Simulation summary

Cs₃Bi in Fm-3m | HSE06@PBE | theoretical smallest direct gap: 1.458 eV
K2TaNbO6 in Amm2 | SevenNet-l3i5 (machine-learned potential) | volume: 13.4 Å³/atom
Ta₈C₅ in R-3m, uniaxially strained by +3% along [0001] | r2SCAN | volume: 13.3 Å³/atom
rutile TiO2 in P42/mnm, -0.8% uniaxial strain along [001] | Buckingham (force field) | energy relative to the unstrained cell: 0.744 meV/atom | uniaxial stress, positive in tension: -2.953 GPa
Mg₇Ti in P-6m2, -0.75% biaxial strain parallel to (0001) | PBE | net magnetic moment: 0.18 μB/atom
La₂YAlO₆ in P3m1 | MACE-MPA-0 (machine-learned potential) | formation energy: -3.20 eV/atom
MoSiAs in P4/nmm | PBE | density of states within about 0.2 eV of the Fermi level: 0.588 states/eV per atom | shear modulus (Hill average): 84.59 GPa | Young's modulus (Hill average): 215.6 GPa | elastic constant C11: 238.5 GPa | elastic constant C12: 138.6 GPa | elastic constant C13: 103.2 GPa
Sn₃SSe₅ in P3m1 | PBE (remark: doubtful: it includes the strain energy of another functional's geometry) | formation energy: -0.34 eV/atom
monoclinic WO₃ in P2₁/c, uniaxially strained by -1.6% along [100] | PET-OMAD-S (machine-learned potential) | volume: 13.6 Å³/atom; vs experiment: unstrained WO3 (P21/c): volume 13.24 Å³/atom (diffraction)
ZrNbN₂ in Imma | PBEsol | volume: 11.1 Å³/atom
LaSc in P4/mmm, -2% biaxial strain parallel to (001) | PET-OMat-S (machine-learned potential) (remark: without LO-TO splitting) | highest zone-center phonon frequency: 149 cm-1
LiGaTe₂ in R3m | PET-OMat-S (machine-learned potential) | formation energy: -0.56 eV/atom